[PBEsol] Ba3Al2Sn3 in P21/m: unit-cell parameter a = 4.834 Å, lattice parameter b = 16.23 Å, c-axis lattice parameter = 6.814 Å
[r2SCAN] Ge3Si11 in Cm, Mg substituting for Si (site 4 of 11), 9.09% Mg: unit-cell parameter a = 17.69 Å, lattice parameter b = 3.859 Å, c-axis lattice parameter = 9.643 Å, mean dopant–neighbour distance over the 4 closest atoms = 2.627 Å, change in cell volume per atom = 4.293 %
[r2SCAN] WMo3N2 in P-4m2: unit-cell parameter a = 4.258 Å, c-axis lattice parameter = 7.932 Å
[PBEsol] Al2 La1 Sn2 in Fmmm, no. 69 (remark: doubtful: the cell's symmetry or starting geometry may have kept it from a lower structure): unit-cell parameter a = 5.993 Å, lattice parameter b = 5.990 Å, c-axis lattice parameter = 13.60 Å
[PBEsol] cesium selenide, (010)-cut slab, roughly 10 angstroms thick: unit-cell parameter a = 5.430 Å, lattice parameter b = 5.937 Å, mean nearest-neighbour distance = 3.472 Å, height difference Δz between the highest and lowest atoms = 7.403 Å
[r²SCAN+rVV10] GeBi4Te7 in P-3m1, Au substituting for Bi (site 2 of 2), 1 in 12: unit-cell parameter a = 4.351 Å, c-axis lattice parameter = 24.34 Å, change in cell volume per atom = -1.220 %
[r2SCAN] Ag1 Cu1 Sr1 in I-4m2, no. 119: unit-cell parameter a = 4.329 Å, c-axis lattice parameter = 15.80 Å
[r2SCAN] Ag2 Au3 In4 in P3m1, no. 156: unit-cell parameter a = 4.513 Å, c-axis lattice parameter = 11.55 Å
[r2SCAN] Nb5 Ta2 in R-3m, no. 166: unit-cell parameter a = 4.669 Å, c-axis lattice parameter = 20.06 Å, theoretical density = 10.87 g/cm³, mean nearest-neighbour distance = 2.850 Å, minimum atomic pair distance r_min = 2.840 Å
[r2SCAN] strontium orthostannate in P42/ncm, no. 138, barium at the strontium position, 1 of 8 replaced: unit-cell parameter a = 5.787 Å, c-axis lattice parameter = 12.61 Å, mean dopant–neighbour distance over the 7 closest atoms = 2.777 Å, change in cell volume per atom = 1.370 %
[r2SCAN] NbW2CN2 in Amm2: unit-cell parameter a = 2.846 Å, lattice parameter b = 2.917 Å, c-axis lattice parameter = 15.16 Å
[r2SCAN] N5 Nb2 Ta2 V1 in P-6m2, no. 187: unit-cell parameter a = 2.913 Å, c-axis lattice parameter = 14.16 Å
[r2SCAN] ordered InP0.5As0.5 in Cc, no. 9: unit-cell parameter a = 14.71 Å, lattice parameter b = 8.495 Å, c-axis lattice parameter = 7.355 Å
[r²SCAN+rVV10] Ge2As2Te5 in P-3m1, Bi substituting for As, 1 in 8: unit-cell parameter a = 4.139 Å, c-axis lattice parameter = 16.99 Å, mean dopant–neighbour distance over the 6 closest atoms = 3.090 Å, change in cell volume per atom = 1.926 %
[r2SCAN] silver indium selenide in R-3m, no. 166, strontium at the indium position, 1 of 7 replaced: unit-cell parameter a = 4.019 Å, c-axis lattice parameter = 19.70 Å, mean dopant–neighbour distance over the 6 closest atoms = 3.061 Å, change in cell volume per atom = 1.770 %
[r2SCAN] manganese aluminum in Pm-3m, no. 221, titanium at the manganese position, 1 of 16 replaced: unit-cell parameter a = 3.046 Å, mean dopant–neighbour distance over the 8 closest atoms = 2.678 Å, change in cell volume per atom = 1.463 %
[r2SCAN] In3 O2 Sr7 in P2/m, no. 10, bismuth at the indium position (next to 2 In and 10 Sr), 1 of 6 replaced: unit-cell parameter a = 5.189 Å, lattice parameter b = 5.190 Å, c-axis lattice parameter = 13.13 Å, mean dopant–neighbour distance over the 12 closest atoms = 3.669 Å, change in cell volume per atom = 0.676 %
[r2SCAN] CoSeS in P213: unit-cell parameter a = 5.631 Å
[r2SCAN] orthorhombic CaVO3: unit-cell parameter a = 5.327 Å, lattice parameter b = 7.498 Å, c-axis lattice parameter = 5.291 Å, theoretical density = 4.369 g/cm³, mean nearest-neighbour distance = 1.999 Å, minimum atomic pair distance r_min = 1.899 Å [experiment: b = 7.543 Å (orthorhombic GdFeO3-type perovskite, four-axes X-ray diffraction, on the paper's own axes), density = 4.291 g/cm³ (perovskite type, X-ray cell volume)]
[r2SCAN] germanium nitride in I41/amd, no. 141, gold at the germanium position (6-fold site), 1 of 12 replaced: unit-cell parameter a = 5.867 Å, c-axis lattice parameter = 8.278 Å, mean dopant–neighbour distance over the 6 closest atoms = 2.112 Å, change in cell volume per atom = 2.462 %
[PBEsol] In1 Sr6 Zn1 in C2/m, no. 12: unit-cell parameter a = 8.036 Å, lattice parameter b = 8.044 Å, c-axis lattice parameter = 10.90 Å
[r2SCAN] D03 Fe3Ge, antimony at the iron position (next to 8 Fe), 1 of 24 replaced: unit-cell parameter a = 5.828 Å, mean dopant–neighbour distance over the 8 closest atoms = 2.529 Å, change in cell volume per atom = 3.980 %
[r2SCAN] Ag1 Al1 Cu1 Sc1 in F-43m, no. 216: unit-cell parameter a = 6.379 Å
[r2SCAN] Ru4Pt in P63/mmc: unit-cell parameter a = 2.716 Å, c-axis lattice parameter = 21.70 Å, theoretical density = 14.36 g/cm³, mean nearest-neighbour distance = 2.627 Å, minimum atomic pair distance r_min = 2.604 Å
[HSE06] Cd2HgS2Te in I-4m2: unit-cell parameter a = 4.348 Å, c-axis lattice parameter = 18.20 Å, theoretical density = 5.956 g/cm³, mean nearest-neighbour distance = 2.617 Å, minimum atomic pair distance r_min = 2.579 Å
[r2SCAN] LaThPt4Si4 in C2/m, As substituting for Si (site 2 of 2), 1 in 12: unit-cell parameter a = 6.232 Å, lattice parameter b = 9.774 Å, c-axis lattice parameter = 6.120 Å, mean dopant–neighbour distance over the 5 closest atoms = 2.871 Å, change in cell volume per atom = 2.758 %
[r²SCAN+rVV10] Mo3 Se7 Ta1 Te1 in P3m1, no. 156: unit-cell parameter a = 3.372 Å, c-axis lattice parameter = 26.26 Å
[r2SCAN] Al1 In6 P7 in R3m, no. 160, gallium at the indium position (site 2 of 6), 1 of 18 replaced: unit-cell parameter a = 4.116 Å, c-axis lattice parameter = 70.66 Å, mean dopant–neighbour distance over the 4 closest atoms = 2.391 Å, change in cell volume per atom = -1.132 %
[r2SCAN] CoNi2Zn in I4/mmm, Ir substituting for Co, 1 in 8: unit-cell parameter a = 3.616 Å, c-axis lattice parameter = 6.942 Å, mean dopant–neighbour distance over the 12 closest atoms = 2.554 Å, change in cell volume per atom = 1.202 %
[r2SCAN] Cd4 S5 Se1 Zn2 in P3m1, no. 156: unit-cell parameter a = 4.056 Å, c-axis lattice parameter = 20.17 Å
[r2SCAN] Pt3 Si2 Sr1 in P63/mmc, no. 194: unit-cell parameter a = 4.197 Å, c-axis lattice parameter = 14.58 Å
[r2SCAN] Cu2 Hg1 S2 Se2 Sn1 in C2, no. 5, chlorine at the sulfur position, 1 of 8 replaced: unit-cell parameter a = 12.77 Å, lattice parameter b = 5.712 Å, c-axis lattice parameter = 5.739 Å, mean dopant–neighbour distance over the 4 closest atoms = 2.683 Å, change in cell volume per atom = 1.376 %